DFT results

1. body-centered cubic As: DFT (r2SCAN) density 6.655 g/cm3, avg. NN distance r_NN 2.896 Å, a-axis length 3.344 Å, average distance from the As site to its 8 nearest neighbors 2.896 Å; vs measured: As (grey, trigonal, R-3m): density 5.73 g/cm³ (298 K)
2. orthorhombic KNbO3, started as Amm2: DFT (PBE) density 4.451 g/cm3, avg. NN distance r_NN 2.076 Å, a-axis length 3.983 Å, b 5.790 Å, lattice parameter c 5.824 Å, shortest Nb nearest-neighbor distance 1.871 Å; vs measured: density 4.62 g/cm³ (distorted perovskite), a = 4.007 Å (perovskite, on the paper's own axes)
3. NiZnO2 (No. 1): DFT (PBE) density 5.619 g/cm3, avg. NN distance r_NN 1.966 Å, a-axis length 3.209 Å, b 5.768 Å, lattice parameter c 5.798 Å, average distance from the Ni site to its 4 nearest neighbors 2.019 Å
4. GeTiO4 (No. 216), -3% biaxial strain in the (001) plane: DFT (PBE) density 2.245 g/cm3, avg. NN distance r_NN 1.753 Å, d_min(Ti–first shell) 1.800 Å, largest Ti–ligand distance in the first coordination shell 1.800 Å, out-of-plane strain normal to (001) 4.488 %
5. Li2Nb3S6Te (No. 38): DFT (PBEsol) density 4.431 g/cm3, avg. NN distance r_NN 2.471 Å, a-axis length 8.140 Å, b 9.873 Å, lattice parameter c 5.713 Å, average distance from the Li site to its 2 nearest neighbors 2.501 Å
6. CdPbO2 (P4mm): rev-vdW-DF2 density 8.301 g/cm3, avg. NN distance r_NN 2.293 Å, a-axis length 4.194 Å, lattice parameter c 11.99 Å, average distance from the Cd site to its 4 nearest neighbors 2.233 Å
7. Co2FeAl (No. 63): DFT (PBEsol) density 7.471 g/cm3, avg. NN distance r_NN 2.420 Å, a-axis length 5.606 Å, b 11.29 Å, lattice parameter c 5.638 Å
8. Au8Sb3As (No. 99): DFT (PBEsol) density 14.17 g/cm3, avg. NN distance r_NN 2.770 Å, a-axis length 3.994 Å, lattice parameter c 14.81 Å, average Au-site bond length (first coordination sphere) 2.939 Å
9. InGaSb2 (Pmmn), at 4 GPa: DFT (PBEsol) density 7.424 g/cm3, avg. NN distance r_NN 2.829 Å, d_min(In–first shell) 2.865 Å, largest In–ligand distance in the first coordination shell 3.054 Å, ΔV/V -19.96 %
10. MoWTe4 (No. 187): rev-vdW-DF2 density 8.602 g/cm3, avg. NN distance r_NN 2.734 Å, a-axis length 3.535 Å, lattice parameter c 14.09 Å, average distance from the Te site to its 3 nearest neighbors 2.734 Å
11. NiTi (R-3m): DFT (PBE) density 6.376 g/cm3, avg. NN distance r_NN 2.594 Å, a-axis length 2.815 Å, lattice parameter c 12.13 Å, shortest Ni nearest-neighbor distance 2.594 Å; vs measured: NiTi (austenite, Pm-3m): density 6.45 g/cm³
12. Sr2N (No. 166): r2SCAN+D3(BJ) density 3.584 g/cm3, avg. NN distance r_NN 2.595 Å, a-axis length 3.821 Å, lattice parameter c 20.80 Å, average distance from the Sr site to its 3 nearest neighbors 2.595 Å; vs measured: density 3.547 g/cm³ (X-ray), a = 3.85 Å
13. Zr3NbC4 (No. 221): DFT (PBE) density 6.859 g/cm3, avg. NN distance r_NN 2.324 Å, a-axis length 4.647 Å, average distance from the Zr site to its 6 nearest neighbors 2.324 Å
14. As4S3Te3 (C2/m): r2SCAN+D3(BJ) density 5.225 g/cm3, avg. NN distance r_NN 2.568 Å, a-axis length 19.89 Å, b 3.835 Å, lattice parameter c 6.510 Å, conventional unit cell angle β 94.40 degrees
15. CdS (No. 186): DFT (PBEsol) density 4.874 g/cm3, avg. NN distance r_NN 2.519 Å, a-axis length 4.115 Å, lattice parameter c 26.85 Å, average distance from the Cd site to its 4 nearest neighbors 2.519 Å; vs measured: CdS (wurtzite, zincblende): density 4.82 g/cm³ (300 K)
16. SnGe3O8 (P3m1): DFT (PBE) density 2.776 g/cm3, avg. NN distance r_NN 1.747 Å, a-axis length 5.790 Å, lattice parameter c 9.573 Å, average distance from the Ge site to its 4 nearest neighbors 1.740 Å